Computed values

Crystal; Space group; Functional; Remark; Theoretical band gap [eV]; experiment
SrPb2CdO6; R3; r2SCAN meta-GGA; -; 0.9; -
ZnPbP8; P21/m; HSE06 hybrid DFT; -; 0.6; -
TiO2; P-3m1; B3LYP; -; 4.5; TiO2 (anatase, I41/amd): band gap 3.2 eV
YRhTe; F-43m; HSE06 hybrid DFT; -; 0.9; -
CuAl2Si2As5; C2; HSE06 hybrid DFT; -; 1.4; -
HgTe5; P3221; HSE06 hybrid DFT; -; 1.3; -
BiAl4Sn3P4S20Br; P1; HSE06 hybrid DFT; -; 1.9; -
ThCu2P2; P-3m1; HSE06 hybrid DFT; -; 0.3; -
SrPtSb2; Cmcm; r2SCAN+rVV10; -; 0.0; -
CuAuAl2Te4; I-42m; HSE06 hybrid DFT; -; 1.3; -
Rb3AsTe3; C2/c; HSE06 hybrid DFT; -; 1.3; -
BeAl2GeN4; Pmn21; HSE06 hybrid DFT; -; 5.3; -
Na3Ag2AuS3; Pnma; r2SCANh; -; 2.5; -
SnAs; P63/mmc; HSE06 hybrid DFT; -; 0.1; -
CuAlCr2Rh2S8; Imm2; HSE06 hybrid DFT; -; 1.7; -
Ca9Hg11O20; P-1; r2SCAN0; -; 4.9; -
TiGeO4; P2/c; r2SCAN meta-GGA; -; 2.8; -
Ru2HfGa; Fm-3m; r2SCAN meta-GGA; -; 0.0; -
hexagonal Dy2O3; -; HSE06 hybrid DFT; 4f levels left out; 5.8; Dy2O3 (Ia-3): band gap 4.8 eV
HgSb2S4; C2/m; DD-r2SCANH with spin-orbit coupling; -; 1.9; -
SrIr2O7; Imma; HSE06 hybrid DFT; -; 0.0; -
Ta2MoCN2; Amm2; r2SCAN meta-GGA; -; 0.0; -
InSb3S6; C2/m; HSE06 hybrid DFT; -; 1.0; -
La2HfTiO4N2; Pc; r2SCAN meta-GGA; -; 2.6; -